Computed values

Formula; Symmetry; Case; Theory; Remark; Volume per atom [Å^3/atom]; experiment
Hf₃Ru₂CoAs₃; Amm2; (001) in-plane biaxial strain of +1.5%; PBE; -; 16.2; -
lithium fluoride; -; -; PET-MAD-S 1.6 (machine-learned potential); -; 8.0; volume 8.17 Å³/atom (diffraction)
cubic potassium hexabromorhenate(IV); Fm3̄m; -; r²SCAN; not the ground state; 31.7; volume 31.65 Å³/atom (diffraction)
ordered LaGa₀.₅Al₀.₅O₃; P4/mbm; -; MACE-MPA-0 (machine-learned potential); -; 11.6; -
willemite-II silicon nitride; I4̄3d; -; LDA; -; 9.4; Si3N4 (P63/m): volume 10.40 Å³/atom (295 K, diffraction)
BiIn₂SbTe₆; R3m; -; SevenNet-0+D3(BJ) (machine-learned potential); -; 31.2; -
Lu₂GaScO₆; P6̄m2; -; MACE-MPA-0+D3(BJ) (machine-learned potential); -; 12.4; -
InB₃N₃P; Pmm2; -; r2SCAN+D3(BJ); -; 12.4; -
4H-silicon carbide; -; -; PET-MAD-S 1.6+D3(BJ) (machine-learned potential); -; 10.2; SiC (24-layer polytype, R3m): volume 10.37 Å³/atom (diffraction)
BaFe2PbO6; P4/mmm; -2.4% biaxial strain in the (001) plane; PBEsol; -; 11.2; -
Pt₃S₂Se₄; C2/m; -0.8% uniaxial strain parallel to [010]; rev-vdW-DF2; -; 20.1; -
AuFeTe₂; P3̄m1; -; PBE; -; 21.6; -